PET-OMAD-S (machine-learned potential) gives NbTaLi2O6 [R3, No. 146] ((11-20) biaxial strain, ε = +2.25%) a volume per atom of 11 Å³/atom.
DFT-PBEsol predicts that MoZrN2 [P-3m1, No. 164] has a volume per atom of 11 Å³/atom.
Experimentally, unstrained InN (P63mc) has a volume of 15.39 Å³/atom (diffraction). GFN1-xTB (tight binding) gives B1 InN ((001) biaxial strain, ε = +1.6%) a volume per atom of 15 Å³/atom.
SevenNet-l3i5 (machine-learned potential) predicts that ordered PtGe0.375Si0.625 [Pm, No. 6] ((001) biaxial strain, ε = -1%) has a volume per atom of 16 Å³/atom.
DFT-r2SCAN predicts that BiInCa3Ba3O2 [P-4m2, No. 115] has a volume per atom of 28 Å³/atom.
In the lab, Pb (Fm-3m) shows a volume of 30.33 Å³/atom (diffraction). DFT-PBE predicts that Pb [Fm-3m] has a volume per atom of 32 Å³/atom.
DFT (LDA) gives GaIn2P3 [Imm2, No. 44] (-2.4% uniaxial deformation along [001]) a volume per atom of 23 Å³/atom.
DFT-PBEsol gives PtCoMn [P3m1, No. 156] a volume per atom of 13 Å³/atom.
GFN1-xTB (tight binding) gives GeSi5 [P3m1, No. 156] (-1% uniaxial deformation along [0001]) a volume per atom of 22 Å³/atom.
DFT-r2SCAN gives Ba2ZrTiO6 [Fm-3m] (+1.5% uniaxial strain along [110]) a volume per atom of 14 Å³/atom.
DFT-r2SCAN predicts that Si4GeSn3 [Cm] (-1% uniaxial strain along [100]) has a volume per atom of 25 Å³/atom.
DFT-r2SCAN predicts that wurtzite AlP [P63mc] has a volume per atom of 20 Å³/atom.
vdW-DF predicts that Zn2Pb2Se3Te [Pm, No. 6] has a volume per atom of 32 Å³/atom.
Measurements on BaSnO3 (Pm-3m) find a volume of 13.87 Å³/atom (diffraction). PET-OMat-S (machine-learned potential) predicts that BaSnO3 [P63/mmc] has a volume per atom of 17 Å³/atom.
PET-OMat-S (machine-learned potential) predicts that SiGe [P3m1] has a volume per atom of 22 Å³/atom.
PBE+D3(BJ) predicts that MoReS4 [C2/m] (+1% uniaxial strain along [001]) has a volume per atom of 17 Å³/atom.
DFT-PBEsol gives Zn2GeSiN4 [Pc, No. 7] a volume per atom of 11 Å³/atom.
rev-vdW-DF2 gives CdI2-type HfSe2 a volume per atom of 25 Å³/atom.
EAM (force field) predicts that Co3Ag2 [R-3m, No. 166] has a volume per atom of 14 Å³/atom.
SevenNet-l3i5 (machine-learned potential) gives PtNi3GeSi3 [Pm] (+1.5% uniaxial strain along [001]) a volume per atom of 13 Å³/atom.
rev-vdW-DF2 predicts that Zr2Si3C3Sn2 [P3m1, No. 156] has a volume per atom of 17 Å³/atom.
MACE-MPA-0 (machine-learned potential) gives WMo2N3 [P-3m1] a volume per atom of 10 Å³/atom.
PBE+D3 gives Ga7InSe4S4 [Cm, No. 8] (-1% uniaxial deformation along [010]) a volume per atom of 24 Å³/atom.
MACE-MPA-0+D3(BJ) (machine-learned potential) predicts that ordered WS1.25Se0.75 [Pm, No. 6] (25% unlike-species pairs, Pm ordering) has a volume per atom of 19 Å³/atom.